Relaxed structures from a DFT study of Zn on Bi's site in SrBi2Ta2O9 (Cmc21)

They can include metastable forms and reference structures, such as a clean host or a free molecule. Learned potentials proposed many of the starting structures, and made any amorphous part.

A periodic cell (Bi15O72Sr8Ta16Zn, charge -1), relaxed in r2SCAN with forces of up to 0.26 eV/Å left:
112
Lattice="0 0 -11.1166 0 11.1055 -5.5583 12.5713 -2.7764 0" pbc="T T T"
O 10.47 8.401 -15.534
O 1.667 8.361 -15.417
O 6.259 8.449 -15.115
O 12.567 3.905 -14.065
O 8.623 4.553 -14.107
O 3.929 7.34 -14.122
Ta 10.467 4.18 -14.014
Ta 2.089 6.947 -14.015
Sr 0.01 9.751 -14.004
Bi 5.011 9.576 -13.552
Bi 7.504 6.763 -13.533
Bi 4.978 3.903 -13.386
O 10.43 2.682 -12.762
O 10.443 8.228 -12.762
O 2.12 5.46 -12.75
O 1.681 2.72 -12.625
O 10.878 5.492 -12.624
O 1.692 8.275 -12.631
O 6.263 8.23 -12.353
O 6.278 5.44 -12.32
O 6.215 2.582 -12.218
O 8.613 1 -11.321
O 12.547 1.637 -11.315
O 3.936 3.78 -11.302
O 8.629 6.566 -11.309
O 3.945 9.32 -11.328
Ta 2.103 9.717 -11.252
O 0.012 9.979 -11.333
Sr 12.56 -1.402 -11.201
Ta 10.464 1.38 -11.237
Ta 2.107 4.139 -11.231
Sr 0.006 6.928 -11.221
Ta 10.477 6.933 -11.242
Bi 5.021 7.132 -10.757
Bi 7.5 -1.175 -10.748
Bi 7.591 4.376 -10.711
Zn 5.503 1.699 -10.552
O 2.039 0.041 -9.957
O 10.421 2.862 -9.976
O 2.099 5.619 -9.967
O 10.479 8.405 -9.974
O 1.663 2.816 -9.854
O 10.908 5.601 -9.862
O 1.693 8.378 -9.856
O 10.864 0.051 -9.848
O 6.249 0.16 -9.583
O 6.281 5.676 -9.559
O 6.277 8.442 -9.556
O 6.479 2.96 -9.396
O 3.992 1.758 -8.71
O 8.663 4.634 -8.574
O 3.938 7.301 -8.554
O 12.563 -1.616 -8.489
Ta 10.469 -1.38 -8.459
O 8.62 -1.022 -8.548
Ta 2.178 1.407 -8.503
O 12.561 3.892 -8.546
Ta 10.49 4.178 -8.459
Ta 2.095 6.95 -8.464
Sr 0.005 4.143 -8.422
Sr 12.57 6.954 -8.444
Bi 7.522 1.226 -7.971
Bi 5.079 3.983 -8.013
Bi 7.539 6.786 -7.96
Bi 5.012 9.554 -7.954
O 2.173 -0.079 -7.206
O 10.43 2.689 -7.197
O 2.105 5.469 -7.189
O 10.436 8.23 -7.207
O 10.841 -0.057 -7.059
O 1.766 2.711 -7.085
O 10.897 5.485 -7.065
O 1.667 8.261 -7.076
O 6.254 -0.101 -6.783
O 6.288 5.432 -6.798
O 6.263 8.208 -6.769
O 6.281 2.663 -6.73
O 12.568 1.606 -5.772
O 8.629 6.533 -5.785
O 12.556 7.183 -5.775
O 3.916 9.295 -5.777
O 8.614 1.005 -5.715
Sr 0.013 1.396 -5.69
Ta 10.457 1.373 -5.675
O 3.96 3.799 -5.731
Ta 2.117 4.145 -5.684
Sr 12.569 4.132 -5.65
Ta 10.472 6.924 -5.685
Ta 2.08 9.693 -5.685
Bi 7.521 -1.193 -5.189
Bi 5.008 1.588 -5.162
Bi 7.511 4.333 -5.166
Bi 5.006 7.112 -5.189
O 2.111 0.077 -4.41
O 10.478 2.86 -4.414
O 2.095 5.626 -4.41
O 10.883 0.047 -4.288
O 1.685 2.82 -4.296
O 10.883 5.6 -4.29
O 6.25 0.102 -3.995
O 6.274 5.681 -4.013
O 6.282 2.867 -3.941
O 12.569 -1.636 -2.964
O 8.621 -1.014 -3.023
O 3.926 1.775 -2.994
Ta 10.46 -1.374 -2.904
Ta 2.079 1.395 -2.895
Sr 12.564 1.391 -2.876
Bi 7.479 1.222 -2.365
O 2.106 -0.099 -1.641
O 10.861 -0.067 -1.506
O 6.266 -0.154 -1.237

A periodic cell (Bi15O72Sr8Ta16Zn, charge +1), relaxed in r2SCAN with forces of up to 0.31 eV/Å left:
112
Lattice="0 0 -11.1166 0 11.1055 -5.5583 12.5713 -2.7764 0" pbc="T T T"
O 10.451 8.416 -15.561
O 1.681 8.342 -15.417
O 6.322 8.511 -15.1
O 3.947 7.371 -14.099
Ta 10.482 4.185 -13.987
O 8.628 4.534 -14.038
O 0.018 6.683 -14.044
Ta 2.094 6.939 -14.004
Sr 0.023 9.741 -13.999
Bi 5.001 3.965 -13.417
Bi 7.541 6.757 -13.448
Bi 4.942 9.516 -13.417
O 10.468 2.671 -12.762
O 10.387 8.218 -12.78
O 2.186 5.447 -12.727
O 1.678 2.716 -12.629
O 10.893 5.498 -12.61
O 1.702 8.264 -12.626
O 6.258 8.216 -12.308
O 6.291 2.718 -12.219
O 6.256 5.479 -12.247
O 8.642 0.948 -11.387
O 3.952 9.319 -11.367
O 3.937 3.616 -11.264
O 0.013 4.408 -11.303
O 8.622 6.564 -11.284
O 0.025 9.985 -11.333
Sr 12.566 -1.418 -11.201
Ta 10.477 1.363 -11.234
Ta 2.098 4.12 -11.222
Sr 0.009 6.922 -11.212
Ta 10.465 6.933 -11.232
Ta 2.077 9.715 -11.241
O 6.009 0.137 -10.896
Bi 5.046 7.054 -10.759
Bi 7.681 -1.372 -10.745
Bi 7.573 4.301 -10.683
Zn 5.129 2.034 -10.559
O 1.984 0.016 -9.953
O 10.412 2.857 -9.987
O 10.488 8.416 -9.988
O 2.15 5.595 -9.947
O 10.899 5.602 -9.853
O 1.713 8.366 -9.854
O 10.882 0.053 -9.849
O 1.653 2.794 -9.846
O 6.253 5.615 -9.505
O 6.274 8.39 -9.542
O 6.454 2.895 -9.361
O 4.001 1.651 -8.837
O 8.588 -0.995 -8.72
O 12.518 -1.614 -8.47
Ta 10.474 -1.385 -8.459
Ta 2.193 1.387 -8.515
O 12.567 3.877 -8.546
Ta 10.484 4.171 -8.46
O 8.647 4.599 -8.535
O 3.938 7.328 -8.49
Sr 0.013 4.128 -8.42
Ta 2.078 6.931 -8.448
Sr 12.564 6.946 -8.441
Bi 5.145 4.042 -7.962
Bi 7.572 6.784 -7.959
Bi 4.905 9.414 -7.965
Bi 7.633 1.347 -7.726
O 2.172 -0.088 -7.212
O 10.408 2.665 -7.215
O 2.107 5.464 -7.165
O 10.449 8.218 -7.217
O 10.757 -0.073 -7.056
O 1.819 2.701 -7.092
O 10.879 5.464 -7.054
O 1.64 8.258 -7.083
O 6.276 -0.068 -6.851
O 6.301 5.483 -6.756
O 6.303 8.259 -6.766
O 6.358 2.743 -6.638
O 12.544 1.583 -5.797
O 8.614 6.597 -5.78
O 12.546 7.158 -5.777
O 3.893 9.234 -5.828
O 8.597 1.088 -5.727
Sr 0.012 1.4 -5.688
Ta 10.509 1.392 -5.653
O 3.988 3.795 -5.665
Ta 2.154 4.129 -5.67
Ta 10.485 6.911 -5.682
Ta 2.068 9.68 -5.685
Sr 0.01 6.906 -5.641
Bi 7.514 -1.198 -5.07
Bi 5.008 1.607 -5.072
Bi 7.537 4.38 -5.115
Bi 5.035 7.158 -5.141
O 2.147 0.069 -4.409
O 10.495 2.874 -4.409
O 2.088 5.6 -4.388
O 10.858 0.055 -4.285
O 1.669 2.809 -4.309
O 10.865 5.6 -4.277
O 6.253 0.105 -3.9
O 6.309 2.893 -3.89
O 6.282 5.692 -3.94
O 8.62 -1.039 -3.002
O 0.009 1.131 -2.984
O 3.924 1.822 -3.014
Ta 10.474 -1.382 -2.895
Ta 2.076 1.392 -2.889
Sr 0.009 4.163 -2.866
Bi 7.527 1.371 -2.332
O 2.113 -0.099 -1.637
O 10.896 -0.081 -1.507
O 6.141 -0.017 -1.254

A periodic cell (Bi15O72Sr8Ta16Zn, charge +3), relaxed in r2SCAN with forces of up to 0.26 eV/Å left:
112
Lattice="0 0 -11.1166 0 11.1055 -5.5583 12.5713 -2.7764 0" pbc="T T T"
O 10.343 8.441 -15.53
O 1.716 8.36 -15.442
O 6.293 8.393 -15.102
O 8.64 4.579 -14.157
O 0.002 6.689 -14.124
O 3.962 7.259 -14.111
Ta 10.496 4.181 -14.035
Ta 2.084 6.945 -14.036
Sr 0.027 9.739 -14.031
Bi 4.971 4.162 -13.709
Bi 7.568 6.684 -13.507
Bi 4.954 9.386 -13.531
O 10.496 2.698 -12.77
O 10.302 8.294 -12.766
O 2.12 5.486 -12.743
O 10.867 5.52 -12.664
O 1.699 8.301 -12.669
O 1.814 2.757 -12.64
O 6.333 5.268 -12.418
O 6.291 8.151 -12.293
O 4.846 2.858 -11.691
O 8.61 1.002 -11.356
O 12.527 7.228 -11.376
O 0.062 4.42 -11.303
O 8.625 6.441 -11.304
Sr 0.002 6.957 -11.258
Ta 10.506 6.959 -11.267
O 3.938 9.283 -11.311
Ta 2.113 9.71 -11.262
Sr 0.011 1.389 -11.242
Ta 10.432 1.388 -11.248
Ta 2.012 4.172 -11.236
O 4.063 3.967 -11.066
Bi 7.48 -1.196 -10.756
Bi 7.724 4.41 -10.652
Bi 4.982 7.034 -10.664
Zn 5.283 1.596 -10.262
O 10.443 2.886 -10.01
O 2.188 5.617 -9.965
O 10.415 8.42 -9.969
O 2.05 0.047 -9.939
O 10.918 0.074 -9.892
O 1.682 2.798 -9.87
O 10.933 5.634 -9.893
O 1.679 8.38 -9.884
O 6.203 0.056 -9.486
O 6.304 5.575 -9.533
O 6.281 8.383 -9.544
O 6.726 2.685 -9.237
O 4.011 1.737 -8.675
O 8.7 4.676 -8.616
O 0.03 6.701 -8.601
O 3.957 7.335 -8.562
O 12.499 -1.63 -8.516
Ta 10.524 -1.335 -8.474
O 8.634 -0.63 -8.545
Ta 2.188 1.413 -8.503
Ta 10.556 4.22 -8.48
Ta 2.09 6.98 -8.469
Sr 0.018 9.773 -8.46
Sr 0.028 4.181 -8.446
Bi 7.376 1.062 -7.893
Bi 5.179 3.954 -7.935
Bi 7.602 6.769 -7.907
Bi 5 9.556 -7.914
O 2.138 -0.042 -7.186
O 10.549 2.745 -7.236
O 2.085 5.503 -7.18
O 10.433 8.264 -7.202
O 10.921 -0.033 -7.088
O 1.748 2.739 -7.111
O 10.918 5.532 -7.096
O 1.679 8.305 -7.098
O 6.318 5.435 -6.765
O 6.2 -0.235 -6.743
O 6.339 2.566 -6.672
O 6.311 8.264 -6.743
O 8.616 1.113 -6.135
O 4.001 3.817 -5.768
O 8.633 6.476 -5.788
O 3.94 9.323 -5.803
Sr 0.034 1.412 -5.688
Ta 10.525 1.41 -5.74
O 12.539 1.618 -5.736
Ta 2.16 4.149 -5.709
Sr 0.014 6.937 -5.676
Ta 10.487 6.944 -5.672
O 12.539 7.208 -5.731
Ta 2.096 9.719 -5.689
Bi 7.471 -1.41 -5.254
Bi 5.029 7.115 -5.221
Bi 5.023 1.506 -5.077
Bi 7.604 4.309 -5.13
O 2.058 0.055 -4.398
O 10.398 2.864 -4.45
O 2.121 5.599 -4.406
O 10.736 0.077 -4.333
O 1.724 2.82 -4.325
O 10.889 5.611 -4.309
O 6.348 0.051 -4.038
O 6.231 5.601 -3.995
O 6.262 2.88 -3.839
O 3.961 1.689 -3.08
O 12.538 -1.551 -2.982
Ta 10.502 -1.367 -2.903
O 8.601 -0.945 -2.898
Ta 2.129 1.406 -2.916
Sr 0.005 4.162 -2.93
Bi 7.651 0.97 -2.467
O 2.065 -0.058 -1.628
O 10.885 -0.017 -1.531
O 6.258 -0.051 -1.202

A periodic cell (Bi15O72Sr8Ta16Zn, atomic moments summing to 0.9 μB), relaxed in r2SCAN with forces of up to 0.13 eV/Å left:
112
Lattice="0 0 -11.1166 0 11.1055 -5.5583 12.5713 -2.7764 0" pbc="T T T"
O 10.425 8.431 -15.536
O 1.662 8.359 -15.432
O 6.272 8.426 -15.1
O 12.545 3.908 -14.099
O 8.617 4.556 -14.112
O 3.926 7.325 -14.11
Ta 10.474 4.183 -14.018
Ta 2.077 6.952 -14.028
Sr 0.009 9.753 -14.02
Bi 7.517 6.744 -13.529
Bi 4.978 9.504 -13.53
Bi 4.98 3.901 -13.337
O 10.419 2.682 -12.779
O 10.416 8.246 -12.775
O 2.068 5.489 -12.745
O 1.676 8.295 -12.658
O 1.706 2.743 -12.64
O 10.873 5.5 -12.636
O 6.301 5.42 -12.311
O 6.268 8.2 -12.334
O 6.151 2.541 -12.137
O 0.012 10.004 -11.364
O 8.612 0.981 -11.317
O 12.531 1.642 -11.33
O 3.933 3.9 -11.278
O 8.637 6.544 -11.287
O 3.933 9.286 -11.347
Ta 2.099 9.722 -11.264
Sr 12.56 -1.391 -11.229
Ta 10.465 1.388 -11.242
Ta 2.091 4.157 -11.235
Sr 0.009 6.935 -11.234
Ta 10.484 6.946 -11.25
Bi 5.024 7.073 -10.754
Bi 7.506 -1.206 -10.749
Bi 7.646 4.372 -10.691
Zn 5.429 1.692 -10.444
O 2.009 0.036 -9.959
O 10.415 2.884 -9.999
O 2.046 5.624 -9.955
O 10.478 8.42 -9.985
O 10.88 0.063 -9.857
O 1.648 2.818 -9.874
O 10.934 5.621 -9.876
O 1.688 8.386 -9.869
O 6.274 8.399 -9.551
O 6.266 0.119 -9.542
O 6.279 5.62 -9.545
O 6.578 2.899 -9.319
O 3.999 1.729 -8.88
O 8.678 4.667 -8.595
O 3.939 7.285 -8.562
O 12.56 -1.613 -8.498
Ta 10.506 -1.359 -8.462
O 8.637 -0.876 -8.495
Ta 2.193 1.411 -8.536
O 12.556 3.916 -8.54
Ta 10.512 4.198 -8.471
Ta 2.091 6.964 -8.471
Sr 12.569 6.976 -8.45
Sr 0.027 4.167 -8.441
Bi 5.144 3.998 -7.993
Bi 7.465 1.13 -7.912
Bi 7.571 6.77 -7.942
Bi 5.003 9.518 -7.931
O 2.207 -0.05 -7.212
O 10.448 2.702 -7.227
O 2.094 5.492 -7.181
O 10.439 8.245 -7.214
O 10.888 -0.046 -7.073
O 1.813 2.728 -7.115
O 10.886 5.504 -7.072
O 1.663 8.286 -7.093
O 6.31 5.416 -6.786
O 6.274 8.188 -6.754
O 6.209 -0.143 -6.746
O 6.294 2.618 -6.704
O 8.614 1.027 -5.903
O 12.555 1.614 -5.778
O 8.623 6.543 -5.797
O 12.539 7.191 -5.77
O 3.913 9.292 -5.773
Sr 0.031 1.409 -5.691
Ta 10.499 1.394 -5.705
O 3.988 3.831 -5.726
Sr 12.569 4.149 -5.668
Ta 2.153 4.155 -5.694
Ta 10.471 6.936 -5.685
Ta 2.082 9.699 -5.692
Bi 7.494 -1.26 -5.15
Bi 5.02 7.088 -5.178
Bi 5.009 1.562 -5.097
Bi 7.537 4.31 -5.11
O 2.113 0.078 -4.415
O 10.437 2.87 -4.442
O 2.095 5.621 -4.409
O 10.826 0.067 -4.309
O 1.698 2.824 -4.319
O 10.865 5.614 -4.296
O 6.247 0.076 -3.969
O 6.283 5.67 -3.998
O 6.3 2.851 -3.906
O 12.567 -1.603 -2.981
O 8.602 -1.028 -3.01
O 3.931 1.759 -2.996
Ta 10.448 -1.366 -2.908
Ta 2.08 1.402 -2.902
Sr 12.566 1.39 -2.889
Bi 7.452 1.213 -2.288
O 2.088 -0.08 -1.638
O 10.854 -0.056 -1.522
O 6.263 -0.201 -1.197

A periodic cell (Bi15O72Sr8Ta16Zn, charge +2, atomic moments summing to 0.9 μB), relaxed in r2SCAN with forces of up to 0.24 eV/Å left:
112
Lattice="0 0 -11.1166 0 11.1055 -5.5583 12.5713 -2.7764 0" pbc="T T T"
O 10.494 8.387 -15.524
O 1.722 8.354 -15.423
O 6.275 8.406 -15.153
O 8.653 4.581 -14.198
O 3.976 7.183 -14.172
Ta 10.485 4.176 -14.017
O 0.009 6.706 -14.047
Ta 2.105 6.954 -14.018
Sr 0.017 9.733 -14
Bi 5.085 9.535 -13.589
Bi 7.598 6.703 -13.487
O 10.469 2.687 -12.737
O 2.145 5.471 -12.728
O 10.424 8.251 -12.746
O 1.769 2.741 -12.616
O 10.849 5.504 -12.634
O 1.748 8.291 -12.635
O 6.299 5.271 -12.496
O 6.322 8.208 -12.328
O 4.768 2.727 -11.721
O 8.614 6.516 -11.351
O 8.565 1.036 -11.278
O 4.093 3.796 -11.271
O 0.051 4.447 -11.281
O 12.546 7.177 -11.334
Sr 12.569 -1.428 -11.206
Ta 10.376 1.369 -11.233
Ta 1.912 4.179 -11.232
Sr 12.554 4.217 -11.241
Ta 10.493 6.942 -11.238
O 3.964 9.324 -11.229
Ta 2.128 9.705 -11.23
Bi 7.496 -1.197 -10.753
Bi 4.98 7.192 -10.697
Bi 7.64 4.366 -10.626
Zn 5.21 1.492 -10.179
O 10.461 2.852 -9.98
O 2.228 5.59 -9.96
O 2.066 0.03 -9.942
O 10.891 0.06 -9.865
O 1.7 2.809 -9.862
O 10.899 5.61 -9.859
O 1.68 8.346 -9.869
O 10.425 8.41 -9.944
O 6.293 5.67 -9.569
O 6.297 8.46 -9.551
O 6.227 0.009 -9.486
O 6.426 2.909 -9.446
O 8.627 -1.009 -8.568
O 3.975 1.715 -8.641
O 8.668 4.605 -8.621
O 0.016 6.651 -8.559
O 3.958 7.352 -8.57
Ta 10.469 -1.379 -8.469
O 0.015 1.164 -8.49
Ta 2.131 1.387 -8.47
Ta 10.532 4.173 -8.462
Ta 2.113 6.954 -8.453
Sr 12.57 1.356 -8.386
Sr 0.027 9.736 -8.449
Bi 5.125 4.007 -8.007
Bi 7.563 6.835 -7.982
Bi 5.014 9.635 -7.974
Bi 7.574 1.196 -7.928
O 2.147 -0.076 -7.167
O 10.437 2.698 -7.194
O 2.142 5.478 -7.169
O 10.416 8.25 -7.183
O 10.85 -0.058 -7.075
O 1.794 2.721 -7.07
O 10.907 5.487 -7.081
O 1.697 8.265 -7.083
O 6.289 -0.15 -6.783
O 6.333 5.472 -6.831
O 6.301 8.291 -6.801
O 6.329 2.687 -6.726
O 8.619 1.002 -5.761
O -0.001 4.375 -5.78
O 8.642 6.495 -5.78
O 3.95 9.309 -5.8
O 0.003 9.947 -5.78
Sr 0.017 1.384 -5.69
Ta 10.476 1.363 -5.679
Ta 2.125 4.143 -5.673
Ta 10.492 6.91 -5.676
Ta 2.092 9.71 -5.689
O 3.981 3.818 -5.579
Sr 0.023 6.909 -5.649
Bi 7.525 -1.276 -5.294
Bi 7.609 4.355 -5.251
Bi 4.99 7.198 -5.298
Bi 5.029 1.598 -5.164
O 2.036 0.051 -4.378
O 10.49 2.836 -4.401
O 2.048 5.592 -4.379
O 10.88 0.038 -4.296
O 1.666 2.798 -4.294
O 10.917 5.586 -4.304
O 6.246 5.639 -4.096
O 6.329 0.097 -4.044
O 6.277 2.929 -3.915
O 3.95 1.72 -3.087
O 12.534 -1.609 -2.905
Ta 10.529 -1.375 -2.884
O 8.64 -0.874 -2.929
Ta 2.135 1.408 -2.905
Sr 12.564 1.408 -2.935
Bi 4.978 4.356 -2.863
Bi 7.619 1.021 -2.52
O 2.118 -0.078 -1.625
O 10.886 -0.021 -1.486
O 6.261 -0.026 -1.237

A periodic cell (Bi15O72Sr8Ta16Zn, charge +3), relaxed in r2SCAN with forces of up to 0.23 eV/Å left:
112
Lattice="0 0 -11.1166 0 11.1055 -5.5583 12.5713 -2.7764 0" pbc="T T T"
O 10.353 8.439 -15.531
O 1.718 8.354 -15.393
O 6.349 8.307 -15.08
O 12.51 3.956 -14.114
O 8.551 4.246 -13.994
Ta 10.526 4.212 -13.983
Ta 2.117 6.974 -13.989
O 3.957 7.338 -14.002
Sr 0.009 9.752 -13.987
Bi 7.507 6.686 -13.609
Bi 4.964 9.54 -13.545
Bi 4.966 3.943 -13.419
O 10.512 2.665 -12.74
O 1.968 5.543 -12.662
O 10.495 8.223 -12.73
O 1.725 2.753 -12.618
O 10.794 5.491 -12.569
O 1.626 8.305 -12.628
O 6.365 2.554 -12.517
O 6.291 8.197 -12.39
O 6.253 5.469 -12.332
O 3.902 9.357 -11.475
O 3.968 3.98 -11.424
O 8.499 1.222 -11.273
Sr 0.021 1.44 -11.158
Ta 10.372 1.415 -11.18
O 12.536 1.533 -11.201
Sr 12.567 4.121 -11.193
Ta 2.114 4.162 -11.207
O 8.59 6.661 -11.217
Ta 10.474 6.954 -11.181
O 12.538 7.17 -11.229
Ta 2.06 9.703 -11.222
Zn 6.435 1.553 -10.88
Bi 5.009 7.025 -10.886
Bi 7.697 4.503 -10.662
Bi 7.72 -1.404 -10.466
O 10.443 2.909 -9.942
O 2.123 5.597 -9.87
O 10.429 8.45 -9.947
O 2.175 0.03 -9.843
O 10.708 0.074 -9.798
O 1.848 2.799 -9.805
O 10.873 5.616 -9.805
O 1.716 8.352 -9.842
O 6.333 0.03 -9.72
O 6.168 8.468 -9.713
O 6.255 5.699 -9.584
O 6.506 2.962 -9.524
O 12.51 -1.589 -8.582
O 8.568 -1.146 -8.463
Sr 12.557 1.378 -8.459
O 8.638 4.659 -8.51
O 0.012 6.707 -8.502
O 3.931 7.421 -8.461
Ta 10.538 -1.386 -8.406
Ta 2.222 1.424 -8.404
Ta 10.487 4.212 -8.412
Ta 2.038 6.962 -8.408
Sr 0.029 9.736 -8.41
Bi 5.092 3.943 -8.228
O 4.006 1.734 -8.077
Bi 7.57 6.863 -7.98
Bi 4.881 9.321 -8.016
Bi 7.566 1.181 -7.895
O 10.475 2.695 -7.185
O 10.505 8.203 -7.207
O 1.959 -0.019 -7.1
O 1.622 2.761 -7.058
O 2.102 5.517 -7.087
O 1.647 8.315 -7.052
O 10.849 -0.07 -7.018
O 10.908 5.486 -7.006
O 6.312 2.748 -6.82
O 6.228 5.489 -6.845
O 6.246 8.236 -6.781
O 6.274 -0.153 -6.717
O 8.598 1.062 -5.852
O 8.596 6.623 -5.867
O 3.92 9.28 -5.853
Sr 0.01 1.372 -5.658
Ta 10.449 1.403 -5.661
O 12.543 1.612 -5.658
O 3.907 3.673 -5.69
Ta 10.473 6.968 -5.667
Ta 2.047 4.141 -5.648
Sr 0.006 6.943 -5.618
O 12.545 7.198 -5.619
Ta 2.108 9.741 -5.633
Bi 7.557 -1.484 -5.436
Bi 4.934 1.762 -5.383
Bi 7.532 4.404 -5.426
Bi 5.05 7.044 -5.246
O 10.392 2.845 -4.381
O 2.074 0.034 -4.311
O 1.653 2.781 -4.263
O 2.108 5.58 -4.312
O 10.708 0.068 -4.217
O 10.721 5.625 -4.236
O 6.386 2.855 -4.14
O 6.322 5.617 -4.076
O 6.884 0.036 -3.749
O 8.439 -1.536 -2.963
O 3.979 1.789 -3.03
O 12.502 -1.568 -2.912
Ta 10.6 -1.374 -2.859
Ta 2.178 1.425 -2.877
Sr 12.564 1.421 -2.825
Bi 7.926 2.033 -2.795
O 7.411 -0.64 -2.535
O 2.037 -0.027 -1.555
O 10.676 -0.078 -1.445

A periodic cell (Bi15O72Sr8Ta16Zn, charge +3), relaxed in r2SCAN with forces of up to 0.23 eV/Å left:
112
Lattice="0 0 -11.1166 0 11.1055 -5.5583 12.5713 -2.7764 0" pbc="T T T"
O 10.473 8.412 -15.486
O 1.718 8.379 -15.404
O 6.313 8.404 -15.072
O 12.562 3.94 -14.075
O 8.631 4.543 -14.146
O 3.956 7.335 -14.061
Ta 10.491 4.171 -13.998
Sr 12.55 6.898 -14.012
Ta 2.107 6.976 -13.997
Bi 7.511 6.82 -13.595
Bi 4.994 9.508 -13.494
Bi 5.054 3.9 -13.404
O 10.456 2.687 -12.73
O 2.086 5.494 -12.725
O 10.444 8.255 -12.736
O 1.71 2.731 -12.627
O 10.864 5.496 -12.615
O 1.69 8.309 -12.625
O 6.324 2.586 -12.273
O 6.347 5.447 -12.347
O 6.294 8.219 -12.313
O 3.96 3.864 -11.393
Sr 12.552 -1.4 -11.255
O 8.615 0.977 -11.337
O 0.018 4.392 -11.289
O 3.972 9.302 -11.318
O 0.009 9.993 -11.332
Ta 10.438 1.372 -11.22
Ta 2.035 4.17 -11.227
O 8.655 6.48 -11.237
Sr 0.013 6.931 -11.208
Ta 10.552 6.948 -11.223
Ta 2.135 9.706 -11.22
Zn 5.684 1.231 -11.068
Bi 7.529 -1.273 -10.767
Bi 7.704 4.58 -10.792
Bi 5.027 7.07 -10.722
O 2.128 0.075 -9.959
O 10.472 2.849 -9.954
O 10.461 8.406 -9.95
O 4.595 2.358 -9.917
O 2.11 5.629 -9.946
O 10.932 5.607 -9.85
O 10.877 0.026 -9.831
O 1.718 2.826 -9.839
O 1.713 8.391 -9.848
O 6.275 0.112 -9.616
O 6.299 5.6 -9.531
O 6.296 8.388 -9.529
O 4.025 1.95 -8.76
O 8.655 4.605 -8.565
O 8.572 -1.002 -8.464
O 0.055 1.114 -8.488
Ta 1.934 1.357 -8.468
O 0.018 6.708 -8.508
O 3.965 7.317 -8.536
Ta 10.389 -1.359 -8.442
Sr 12.569 1.427 -8.434
Ta 10.495 4.196 -8.445
Ta 2.093 6.964 -8.441
Sr 0.019 9.738 -8.41
Bi 4.989 9.493 -7.956
Bi 7.563 1.162 -7.877
Bi 7.573 6.802 -7.937
Bi 4.94 4.199 -7.73
O 2.257 -0.058 -7.197
O 10.474 2.699 -7.191
O 2.141 5.478 -7.182
O 10.457 8.269 -7.168
O 10.909 -0.063 -7.078
O 1.804 2.717 -7.076
O 10.883 5.514 -7.057
O 1.706 8.285 -7.061
O 6.249 2.707 -6.886
O 6.257 -0.103 -6.753
O 6.253 5.557 -6.703
O 6.309 8.267 -6.731
O 8.623 1.001 -5.847
O 3.982 3.901 -5.763
O 0.026 4.394 -5.773
O 8.625 6.559 -5.751
O 3.961 9.32 -5.788
Ta 10.482 1.381 -5.685
Ta 10.489 6.934 -5.664
Ta 2.123 9.71 -5.673
O 0.001 9.965 -5.726
Sr 0.012 1.406 -5.614
Ta 2.071 4.179 -5.649
Sr 0.004 6.951 -5.647
Bi 7.508 -1.284 -5.182
Bi 5.015 7.12 -5.166
Bi 5.037 1.566 -5.132
Bi 7.605 4.384 -5.106
O 2.125 0.086 -4.407
O 10.47 2.831 -4.404
O 2.096 5.637 -4.382
O 10.866 0.054 -4.3
O 1.722 2.831 -4.295
O 10.866 5.592 -4.291
O 6.284 0.094 -3.999
O 6.333 2.87 -3.961
O 6.282 5.672 -3.969
O 8.62 -0.977 -2.984
O 0.007 1.165 -2.963
O 3.963 1.798 -3.012
Ta 10.475 -1.362 -2.886
Ta 2.108 1.406 -2.88
Sr 12.568 1.403 -2.87
Bi 7.606 1.175 -2.469
O 2.121 -0.084 -1.633
O 10.878 -0.039 -1.507
O 6.294 -0.115 -1.241
